Simulation summary

ordered Zn0.5Cd0.5Se (P3m1) was studied in DFT-LDA, where its mean electron effective mass equals 0.06 m_e.
Within mBJ, Ga2Al2AsSb3 (R3m) is found to have a hole mass (harmonic mean over directions) of 0.173 m_e.
Within HSE06@PBE, ZrSiC2 (P3m1) (uniaxial [1-100] strain of +3%) is found to have a theoretical band gap of 1.44 eV.
Hf2SrBaS6 (P-6m2) was studied in GGA-PBE, where its density equals 5.127 g/cm³, its mean distance to the nearest neighbour equals 2.717 Å, its lattice constant a equals 6.841 Å, its lattice constant c equals 6.186 Å and its mean distance from the Hf site to its 6 nearest neighbours equals 2.542 Å.
A sheet of SnS was studied in r²SCAN (remark: doubtful: it relaxed to a cell whose proportions differ from the given one's by over 8%), where its ionization energy equals 4.99 eV.
Within GGA-PBE, Zr3CN2 (P-3m1) (uniaxial [1-100] strain of +2.25%) is found to have a density of states within about 0.2 eV of the Fermi level of 0.296 states/eV per atom.
GeC7 (P-43m) was studied in PET-OMAD-S+D3(BJ) (machine-learned potential), where its formation energy equals 0.66 eV/atom.
NbHf2Mg (Pmm2) was studied in GGA-PBEsol, where its theoretical band gap equals 0.00 eV.
Nb3TaSi2C6 (P3m1) was studied in SCAN, where its density of states within about 0.4 eV of the Fermi level equals 0.332 states/eV per atom.
Within GGA-PBEsol, LiNCO (R3m) (remark: without LO-TO splitting) is found to have a highest zone-center phonon frequency of 2288 cm-1.
Within DFT-LDA, Mo (Im-3m) (uniaxial [111] strain of +1.2%) is found to have a volume of 15.2 Å³/atom. In the lab, unstrained Mo (Im-3m) shows a volume of 15.58 Å³/atom (diffraction).
Within PET-MAD-S 1.6 (machine-learned potential), TiHfSr2O6 (P4/mmm) (external pressure of 12 GPa) is found to have a volume of 12.2 Å³/atom.